We ran PET-OMAD-S (machine-learned potential) on HfVTi2N4 in I4/mmm (remark: not the ground state) and found that its average volume per atom is 9.7 Å3/atom.

When Cd2HgZn3Te6 in P3m1 is calculated with optB86b-vdW, the calculated VBM–CBM gap is 0.28 eV.

We ran r2SCAN on N1 O1 Sb1 in Cc ((001) in-plane biaxial strain of +1%, no out-of-plane cell relaxation) and found that its avg. NN distance rNN is 1.931 angstrom, its shortest bond length from Sb to its first coordination sphere is 1.927 angstrom and its maximum first-shell bond length around antimony is 1.942 angstrom.

When C1 Si3 in P3m1 (under an applied pressure of 10 GPa) is calculated with r2SCAN, the electronic DOS in a window of about ±0.2 eV centered on the Fermi energy is 0.219 states/eV per atom, the ⟨vF⟩ is 5.906 10⁵ m/s, the Drude plasma energy ħω_p averaged over directions is 4.030 eV, the ħω_p,ab is 4.504 eV, the Drude plasma energy ħω_p along the c axis is 2.852 eV and the ⟨ρλ⟩ (orientational average) is 19.69 10⁻¹⁶ Ω m².

We ran HSE06 on In6 Pt1 in P4/mmm and found that its calculated VBM–CBM gap is 0.00 eV.

When Bi1 La1 O2 Se1 in P2₁/m is calculated with r2SCAN, the frequency of the lowest Γ-point optical mode (negative values denote imaginary frequencies) is 60.44 cm^-1, the average high-frequency dielectric constant is 6.500 and the n_avg (long-wavelength limit, mean over directions) is 2.550.

When ordered Ta₀.₅Nb₀.₅W₀.₅Mo₀.₅ in F-43m is calculated with PBEsol (remark: without LO-TO splitting), the ω_max(Γ) is 243 cm^-1.

We ran LDA on ZnAsS3 in C2/m (+1.5% biaxial strain in the (001) plane) and found that its average volume per atom is 20.0 Å3/atom.

When Fe1 Ni1 Pt1 in I4mm ((110) in-plane biaxial strain of +2.4%, no out-of-plane cell relaxation) is calculated with MS1, the electronic DOS in a window of about ±0.2 eV centered on the Fermi energy is 0.631 states/eV per atom, the ⟨vF⟩ is 5.053 10⁵ m/s, the spin polarisation near the Fermi level is -43.38 %, the maximum local spin moment is 3.123 μB, the E_strain is 18.81 meV atom⁻¹ and the average of the two in-plane principal stresses (tension taken as positive) is 9.738 GPa.

We ran r2SCAN on Mg6ZnO7 in R-3m and found that its average volume per atom is 9.3 Å3/atom.

We ran PET-MAD-S 1.6 (machine-learned potential) on ordered In₀.₂₅Al₀.₇₅N in P3m1 and found that its isotropic average of the lattice thermal conductivity tensor at 300 K is 96.65 W/(m K), its phonon thermal conductivity perpendicular to the c-axis at 300 K is 122.8 W/(m K), its lattice thermal conductivity κL along c at 300 K is 44.30 W/(m K) and its κl,avg (300 K, no isotope scattering) is 97.22 W/(m K).

We ran r2SCAN on Al1 B1 N2 in P-4m2 (remark: without LO-TO splitting) and found that its ω_max(Γ) is 1087 cm^-1.

We ran r2SCAN on Cl1 Cs2 H3 Pd1 in Amm2 and found that its frequency of the lowest Γ-point optical mode (negative values denote imaginary frequencies) is 49.78 cm^-1.

When Cs2 F4 Sr1 in I4/mmm ((001)-plane biaxial strain: -0.5%) is calculated with PET-OMAD-S+D3(BJ) (machine-learned potential) (remark: without LO-TO splitting), the ω_max(Γ) is 401 cm^-1.

We ran HSE06 on ordered AgIn₀.₅Al₀.₅OSe in P1 and found that its frequency of the lowest Γ-point optical mode (negative values denote imaginary frequencies) is 35.83 cm^-1.

We ran r2SCAN on PbGe4O9 in C2 and found that its frequency of the lowest Γ-point optical mode (negative values denote imaginary frequencies) is 52.89 cm^-1.

Experimentally, NbRhSn (F-43m) has a volume of 19.21 Å³/atom (diffraction). We ran MS2 on NbRhSn in F-43m and found that its average volume per atom is 19.3 Å3/atom.

When white tin (Sn) ([001] axis strained uniaxially by +0.5%) is calculated with LDA+SOC, the electronic DOS in a window of about ±0.2 eV centered on the Fermi energy is 0.460 states/eV per atom, the ⟨vF⟩ is 12.60 10⁵ m/s, the E_strain is 0.121 meV atom⁻¹ and the tension-positive uniaxial stress is 0.389 GPa.

When Cu2ZnSnS2Te2 in Fmm2 (at 4 GPa) is calculated with HSE06, the average volume per atom is 22.9 Å3/atom.

When CoBiSe in Pmn21 is calculated with HSE06, the ΔEf is -0.15 eV per atom.

When TaMo2Si6 in C222 is calculated with PBEsol, the average volume per atom is 13.6 Å3/atom.

We ran PET-OMAD-S (machine-learned potential) on Ag2Ga2GeO6 in C2/m (at 9 GPa) and found that its average volume per atom is 11.5 Å3/atom.

We ran HISS on Ca3Zn2Ga in P4/mmm (-1% biaxial strain in the (100) plane) and found that its calculated VBM–CBM gap is 0.00 eV.

We ran PBEsol on N1 Ni2 Si2 Sr1 in Fmmm and found that its average volume per atom is 14.3 Å3/atom.

When Ag3In in P63/mmc is calculated with HSE06, the calculated VBM–CBM gap is 0.00 eV.

Experiment gives unstrained Be1 Te1 (F-43m) a smallest direct gap of 4.1 eV (298 K). We ran HSE06 on Be1 Te1 in P4₂/mnm ([110] axis strained uniaxially by +2%) and found that its calculated minimum direct band gap is 2.929 eV.

When unstrained WS2 (3R, R3m) is measured, a = 3.16, c = 18.45 Å and the density is 7.73 g/cm³. When 3R-WS2 in R3m (+1.2% biaxial strain in the (0001) plane) is calculated with rev-vdW-DF2, the a is 3.212 angstrom, the c lattice constant is 18.41 angstrom, the crystallographic density Dx is 7.510 g/cm3, the avg. NN distance rNN is 2.425 angstrom, the shortest bond length from W to its first coordination sphere is 2.425 angstrom and the maximum first-shell bond length around tungsten is 2.426 angstrom.

We ran HSE06 on Mg1 Mo2 O4 in Fd-3m (under an applied pressure of 12 GPa) (remark: without LO-TO splitting) and found that its ω_max(Γ) is 826 cm^-1.

When Ag2 Pt3 Sr1 in P6/mmm is calculated with vdW-DF-cx, the electronic DOS in a window of about ±0.2 eV centered on the Fermi energy is 0.340 states/eV per atom.

When PbZn3Se2Te2 in R3m (on the lattice of HgZn3Se2Te2) is calculated with r2SCAN (remark: without LO-TO splitting), the ω_max(Γ) is 228 cm^-1.

When CuHg2AlSe4 in I-4 is calculated with LDA, the modulus of rigidity (Hill average) is 21.74 GPa, the modulus of elasticity (Hill average) is 58.75 GPa, the elastic modulus C11 is 84.25 GPa, the elastic modulus C12 is 57.83 GPa, the elastic modulus C13 is 57.16 GPa and the elastic modulus C33 is 80.89 GPa.

We ran PBEsol on Mg2AgGaTe4 in I-42m (+1.5% uniaxial strain along [001]) (remark: without LO-TO splitting) and found that its ω_max(Γ) is 261 cm^-1.